| crystal | symmetry | case | theory | result | experimental value |
|---|---|---|---|---|---|
| scandium ruthenium tungsten nitride Sc₁₅RuW₁₆N₄₈ | P1 | - | r2SCAN | ΔEf -1.03 eV atom⁻¹ | - |
| scandium ruthenium antimonide ScRu₂Sb | Fm3̄m | (110)-oriented surface | r2SCAN | ΔE_O* (r2SCAN) -0.862 eV | - |
| Nb₂CAs MAX phase | P6₃/mmc | - | r2SCAN | bulk modulus B 216 GPa | bulk modulus = 224 GPa (295 K, synchrotron X-ray diffraction in a diamond anvil cell to 41 GPa) |
| silver magnesium aluminum telluride AgMg₂AlTe₄ | I4̄2m | - | HSE06 | theoretical Eg^dir 2.68 eV; theoretical band gap with SOC 2.45 eV | - |
| palladium boride Pd₁₆B₃ | C2/c | Br interstitial defect (Brᵢ) | r2SCAN | Br binding energy (one added atom) -3.40 eV; volume change on inserting one Br atom 29.8 Å³; change in total magnetic moment of the cell on adding one Br atom 0.00 μB | - |
| Ti-Co compound Ti₇Co₃ | P6₃mc | - | r2SCAN | volume per atom 15.2 A^3/atom | - |
| Ag₂HgGeSeS₃ | Pc | - | r2SCAN+rVV10 | volume per atom 23.4 A^3/atom | - |
| Hg₂CdTe₂Se | Cmc2₁ | (310)-oriented surface | r2SCAN+rVV10 | surface energy 0.27 J/m2 | - |
| Mg2SnGeP4 | I-4 | Co on Sn's site | the study of a defect (r2SCAN, along one configuration coordinate) | full width at half height of the defect luminescence band at 300 K 0.21 eV; Huang-Rhys factor of the defect 3.4 | - |
| Mg-Au-Ga compound MgAu₂Ga | P6₃/mmc | (101̄0)-oriented surface | r2SCAN+rVV10 | electron work function 4.19 eV | - |
| magnesium aluminum selenide Mg₃Al₂Se₆ | R3 | - | r2SCAN+rVV10 | volume per atom 26.1 A^3/atom | - |
| La-Co-Sn compound La₃CoSn₇ | Amm2 | (011)-oriented surface, non-spin-polarized | r2SCAN+rVV10 | surface energy 1.02 J/m2 | - |